Calculated properties

ordered AlSb0.75P0.25 (space group No. 215) | DFT-PBEsol | calculated band gap: 0.79 eV
hcp Re (space group P63/mmc) | LAK | V/N: 15.0 Å3/atom [observed: volume 14.71 Å³/atom (diffraction)]
NbTiMo2 (space group Fm-3m) | DFT (LDA) | calculated band gap: 0.00 eV
Cr3Si-type Mo3Si | DFT-r2SCAN | ρ(300 K): 13.2 μΩ cm [observed: resistivity 21.6 μΩ cm (293 K)]
AgAl (space group No. 194) | DFT-r2SCAN | bulk modulus B: 102 GPa
NaAs3 (space group No. 166) | DFT-r2SCAN | calculated band gap: 0.00 eV
Na2O (space group No. 225) | GW (G₀W₀@PBE) | calculated Eg^dir: 3.661 eV
zircon-type CaCrO4 | RPBE (remark: doubtful: it includes the strain energy of another functional's geometry) | formation energy per atom: -2.26 eV atom⁻¹ [observed: formation enthalpy -337.1 kcal/mol]
2H-SiC (space group P63mc), +1.5% biaxial strain in the (0001) plane | PBEsol on HSE06 bands + SOC | electron mobility (directional average, 300 K): 1463 cm2/V·s | μn (∥ strain plane, avg., 300 K): 1197 cm2/V·s | electron mobility perpendicular to the strained plane at 300 K: 1994 cm2/V·s | p-type carrier mobility at 300 K (orientational average): 231.4 cm2/V·s | average hole drift mobility in the plane of strain at 300 K: 136.5 cm2/V·s | hole mobility μ⊥ at 300 K (perpendicular to the strain plane): 421.4 cm2/V·s [observed: unstrained SiC (4H, P63mc): electron mobility 1020 cm²/(V s); unstrained SiC (phase not stated): hole mobility 40 cm²/(V s) (single crystal, 300 K)]
LiAu5 (space group No. 216) | PET-OMat-S (machine-learned potential) | V/N: 19.4 Å3/atom
LiF, ε_biax = +2% in the (111) plane | GW (G₀W₀@LDA) | calculated Eg^dir: 13.65 eV [observed: unstrained LiF (Fm-3m): band gap 13.7 eV (single crystal, direct)]
Ti2Li (space group No. 139) | DFT-r2SCAN | V/N: 18.5 Å3/atom